1. monoclinic Ru₂Se₃S (No. 4): evGW0 from r²SCAN smallest direct gap from eigenvalue self-consistent GW0 1.09 eV
2. RuTeSe (P213): evGW0 from r²SCAN smallest direct gap from eigenvalue self-consistent GW0 0.67 eV
3. rhombohedral HfGa₂Se₄ (No. 160): evGW0 from r²SCAN smallest direct gap from eigenvalue self-consistent GW0 2.54 eV
4. α-lithium gallate: evGW0 from r²SCAN smallest direct gap from eigenvalue self-consistent GW0 7.38 eV; vs experimental value: LiGaO2 (orthorhombic, Pna21): band gap 5.6 eV
5. CaMg4Te5 (R-3m): evGW0 from r²SCAN smallest direct gap from eigenvalue self-consistent GW0 2.78 eV
6. trigonal Al₆Ca₂SrC₆ (No. 162): evGW0 from r²SCAN smallest direct gap from eigenvalue self-consistent GW0 2.08 eV
7. rhombohedral sulfur trioxide (SO₃) (No. 167): evGW0 from r²SCAN smallest direct gap from eigenvalue self-consistent GW0 4.17 eV
8. zinc-blende indium phosphide (No. 216): evGW0 from r²SCAN smallest direct gap from eigenvalue self-consistent GW0 1.51 eV; vs experimental value: band gap 1.35 eV (300 K)
9. orthorhombic Ga₃BiO₆F₂ (No. 65): evGW0 from r²SCAN smallest direct gap from eigenvalue self-consistent GW0 2.69 eV
10. AlSi2C2N (P3m1): evGW0 from r²SCAN smallest direct gap from eigenvalue self-consistent GW0 5.02 eV
11. Ge11Si5O32 (Cmmm): evGW0 from r²SCAN smallest direct gap from eigenvalue self-consistent GW0 5.87 eV
12. cubic perovskite potassium tantalate: evGW0 from r²SCAN smallest direct gap from eigenvalue self-consistent GW0 4.83 eV; vs experimental value: smallest direct gap 4.35 eV (single crystal, spectroscopic ellipsometry)
13. ilmenite-type MgGeO3 (R-3): evGW0 from r²SCAN smallest direct gap from eigenvalue self-consistent GW0 7.44 eV; vs experimental value: MgGeO3 (Pbca): optical gap 5.68 eV (polycrystal, 295 K, diffuse reflectance)
14. anatase titanium dioxide: evGW0 from r²SCAN smallest direct gap from eigenvalue self-consistent GW0 4.52 eV; vs experimental value: smallest direct gap 3.98 eV (anatase, experiment quoted from earlier work)
15. chalcopyrite zinc silicon phosphide (No. 122): evGW0 from r²SCAN smallest direct gap from eigenvalue self-consistent GW0 2.27 eV; vs experimental value: smallest direct gap 2.96 eV (chalcopyrite, 298 K, at Gamma)
16. orthorhombic Mo₂SiS₆ (No. 35): evGW0 from r²SCAN smallest direct gap from eigenvalue self-consistent GW0 2.44 eV